Formula	Space group	System	Functional	Remark	Result	experimental value
hcp nickel	-	-	LAK	-	average DOS within approximately ±0.4 eV of the Fermi level 1.138 states/eV per atom; near-E_F spin polarization -77.57 %; maximum spin magnetic moment on a single atom 0.791 μ_B	Ni (fcc, Fm-3m): ordered moment = 0.6 μB (for Ni, 0 K, neutron diffraction)
HfN2Zr	P4/mmm	-	LDA	-	average DOS within approximately ±0.4 eV of the Fermi level 0.295 states/eV per atom	-
MoSi2-type CuHf2	I4/mmm	neutral Cu-on-Hf antisite (Cu_{Hf}), under -1% of biaxial strain in the (001) plane, 27-atom cell	r2SCAN	-	average DOS within approximately ±0.4 eV of the Fermi level 0.654 states/eV per atom	-
fcc Ir	Fm-3m	-	r2SCAN+rVV10	-	average DOS within approximately ±0.4 eV of the Fermi level 0.910 states/eV per atom; direction-averaged ω_p 10.72 eV; direction-averaged ρλ 3.747 10⁻¹⁶ Ω m²	Ir (Fm-3m): product of resistivity and mean free path = 3.8 10⁻¹⁶ Ω m² (film, 295 K, by Fuchs' model, Fuchs-Sondheimer fit of resistivity against thickness)
B2Nb3	P4/mbm	W on the Nb site (W_{Nb}) (6-fold site), 1 in 18	r2SCAN+rVV10	-	average DOS within approximately ±0.4 eV of the Fermi level 0.281 states/eV per atom	-
N2ScTi	Pmmn	Zr on the Ti site (Zr_{Ti}), 1 in 8	PBE	-	average DOS within approximately ±0.4 eV of the Fermi level 0.295 states/eV per atom	-
CNNbTi	P3m1	Mo on the Ti site (Mo_{Ti}), 1 in 9	PBE	-	average DOS within approximately ±0.4 eV of the Fermi level 0.344 states/eV per atom	-
AlCoCu	F-43m	Ag on the Cu site (Ag_{Cu}), 1 in 8	PBEsol	doubtful	average DOS within approximately ±0.4 eV of the Fermi level 1.071 states/eV per atom; near-E_F spin polarization -48.87 %	-
BaGaAu4	P6/mmm	-	PBE	-	average DOS within approximately ±0.4 eV of the Fermi level 0.302 states/eV per atom	-
Al2CSZr4	P-3m1	N on the C site (N_{C}), 1 in 4	PBEsol	-	average DOS within approximately ±0.4 eV of the Fermi level 0.451 states/eV per atom	-
NbMoS4	P-3m1	-	PBE+D3(BJ)	doubtful	average DOS within approximately ±0.4 eV of the Fermi level 0.351 states/eV per atom	-
FeSb2Sc6	P-62m	Ge on the Sb site (Ge_{Sb}), 1 in 6	r2SCAN	-	average DOS within approximately ±0.4 eV of the Fermi level 0.866 states/eV per atom	-
Nb2InC MAX phase	P63/mmc	-	PBE	-	average DOS within approximately ±0.4 eV of the Fermi level 0.455 states/eV per atom	-
Ge2SiSn	P3m1	-	LDA	-	average DOS within approximately ±0.4 eV of the Fermi level 0.092 states/eV per atom; excess enthalpy over a mechanical mixture of P3m1 SnSi3 and P3m1 SnGe3 5.807 meV/atom	-
C5Nb4	I4/m	-	LDA	-	average DOS within approximately ±0.4 eV of the Fermi level 0.408 states/eV per atom	-
MoW4	R-3m	Nb on the Mo site (Nb_{Mo}), 1 in 7	PBEsol	-	average DOS within approximately ±0.4 eV of the Fermi level 0.502 states/eV per atom	-
Mo3NbS8	Pmm2	neutral Nb-on-Mo antisite (Nb_{Mo}) (site 3 of 3), 24-atom cell	LDA	doubtful	average DOS within approximately ±0.4 eV of the Fermi level 0.364 states/eV per atom	-
C2SiW	P3m1	-	vdW-DF-cx	-	average DOS within approximately ±0.4 eV of the Fermi level 0.384 states/eV per atom	-
pyrite-type palladium diselenide	-	Au on the Pd site (Au_{Pd}), 1 in 8	PBE	-	average DOS within approximately ±0.4 eV of the Fermi level 0.570 states/eV per atom	-
Ba3Al3SiGe2	R32	-	rev-vdW-DF2	-	average DOS within approximately ±0.4 eV of the Fermi level 0.482 states/eV per atom	-
TaVC	P3m1	N substituting for C, 1 in 9	PBE	-	average DOS within approximately ±0.4 eV of the Fermi level 0.483 states/eV per atom	-
NbS2	-	sheet	rSCAN	doubtful	average DOS within approximately ±0.4 eV of the Fermi level 0.666 states/eV per atom	-
GdP2Pd2	I4/mmm	Ni on the Pd site (Ni_{Pd}), 1 in 10	PBE	-	average DOS within approximately ±0.4 eV of the Fermi level 0.536 states/eV per atom; near-E_F spin polarization -38.34 %; net μ_spin per cell 34.43 μ_B; maximum spin magnetic moment on a single atom 6.891 μ_B	-
C3Ge2Si5	R3m	-	PBE	-	average DOS within approximately ±0.4 eV of the Fermi level 0.183 states/eV per atom	-